First-principles data

crystal  space group  case  theory  remark  result  measured
In5As4Sb  I-4m2  +1.6% uniaxial strain along [001]  r2SCAN meta-GGA  without LO-TO splitting  highest-frequency Γ mode without LO–TO splitting 222 1/cm  -
Ba2ErPO6  Fm-3m  -  BLYP+U  -  net magnetization 0.30 μ_B/atom  -
Ba2Zn2SnAs  P-6m2  on the lattice of Ba2Au2SnAs  AM05  -  DOS near EF (about ±0.2 eV) 0.743 states/eV per atom  -
TaCu2Al  P4/mmm  -  DFT (PBEsol)  -  VRH shear modulus G 71.30 GPa; E_Hill 187.5 GPa; elastic constant C11 225.9 GPa; elastic constant C12 146.4 GPa; elastic constant C13 143.6 GPa; elastic constant C33 203.4 GPa  -
As2OS2  P1  -  HISS  -  theoretical bandgap 2.14 eV  -
rutile VO2  P42/mnm  -  WC  -  DOS near EF (about ±0.2 eV) 0.507 states/eV per atom; spin polarization near the Fermi level 91.48 %; maximum site-projected spin moment 0.812 μB  -
TiRuPtAl  P4mm  -  PET-OMAD-S (machine-learned potential)  -  V/N 14.2 Å³/atom  -
Ca2Rh3Co2B4  Fmmm  -  r2SCAN meta-GGA  -  electrical resistivity at 300 K 35.0 μΩ·cm  -
Cu2SbTe  Amm2  -  DFT (PBEsol)  -  softest optical mode frequency at q = 0 (negative if unstable) 86.39 1/cm; EPC constant λ 0.483; electron mean free path at 300 K 7.112 nm  -
Y2Se2Te  P-3m1  -  r2SCAN meta-GGA  -  directionally averaged hole effective mass (harmonic mean) 0.323 m_0  -
InAl2NAs2  I-4m2  +2% biaxial strain in the (001) plane  HSE06 hybrid DFT  -  theoretical lowest direct band-gap energy E_dir 0.601 eV  -
AuSnAs  R3m  -  DFT (PBEsol)  -  softest optical mode frequency at q = 0 (negative if unstable) 53.63 1/cm  -
HfTiP  P-62m  -  BEEF-vdW  -  V/N 16.0 Å³/atom  -
ordered Ge1.5Sn1.5C  R3m  -  HSE03  -  DOS near EF (about ±0.2 eV) 0.161 states/eV per atom  -
ordered Na0.5Li0.5CaSb0.5P0.5  Pm  -  r2SCAN meta-GGA  doubtful  directionally averaged hole effective mass (harmonic mean) 1.310 m_0  -
hexagonal WSi2  P6222  +1% uniaxial strain along [1-100]  r2SCAN meta-GGA  -  V/N 13.4 Å³/atom  unstrained WSi2 (I4/mmm): volume = 13.48 Å³/atom (diffraction)
WVC2  P31m  -  r2SCAN+SOC  -  DOS near EF (about ±0.4 eV) 0.345 states/eV per atom  -
Be2ZnSe3  Cc  +1.2% biaxial strain in the (001) plane  r2SCAN meta-GGA  -  E_strain 2.866 meV per atom; mean in-plane stress (negative in compression) 1.983 GPa  -
Sr4Sb2O  I4mm  -  DFT (PBEsol)  -  V/N 29.7 Å³/atom  -
MnZnSn2O6  R3  -  r2SCAN meta-GGA  -  softest optical mode frequency at q = 0 (negative if unstable) 121.8 1/cm  -
SrSc2ZrO6  P-3m1  -  DFT (PBEsol)  -  elastic constant C33 254.4 GPa; elastic constant C44 49.22 GPa; Poisson's ratio from the Hill-averaged bulk and shear moduli 0.347; longitudinal wave speed cL in a polycrystal 6.972 km s⁻¹; shear sound speed (polycrystalline) 3.372 km s⁻¹; Debye temperature from elastic constants 474.1 K  -
KLiZrF6  P312  -  DFT (PBEsol)  -  bulk modulus B 26 GPa  -
YCuOSe  P4/nmm  -  DFT-LDA  -  directionally averaged hole effective mass (harmonic mean) 0.509 m_0  -
CaMg2N2  P-3m1  -2.25% uniaxial strain along [0001]  DFT (PBEsol)  -  E_strain 3.254 meV per atom; axial stress under uniaxial loading (tensile positive) -3.515 GPa  -
antifluorite Mg2Si  -  -  HSE06 hybrid DFT  -  theoretical bandgap 0.57 eV  band gap = 0.77 eV (cubic)
NiIn2  Fm-3m  -1% biaxial strain in the (001) plane  HSE06 hybrid DFT  -  theoretical bandgap 0.00 eV  -
Fr2CaZnI6  P-3m1  -  DFT (PBEsol)  -  softest optical mode frequency at q = 0 (negative if unstable) 20.17 1/cm; mean electronic dielectric constant ε∞ 4.152; directionally averaged long-wavelength refractive index 2.038; birefringence (ne − no) 0.002  -
InMg  P4/mmm  -  HSE06 hybrid DFT  -  DOS near EF (about ±0.2 eV) 0.329 states/eV per atom  -
Zr3Nb2WN6  P3m1  -  AM05  -  DOS near EF (about ±0.4 eV) 0.353 states/eV per atom  -
V2AuC  R3m  -  HSE06 hybrid DFT  -  formation enthalpy -0.44 eV per atom  -
2H delafossite CuAlO2  -  -2.4% biaxial strain in the (11-20) plane  HSE06 hybrid DFT  -  theoretical lowest direct band-gap energy E_dir 3.881 eV  -
MgYCu2  P63/mmc  -  r2SCAN meta-GGA  without LO-TO splitting  highest-frequency Γ mode without LO–TO splitting 269 1/cm  -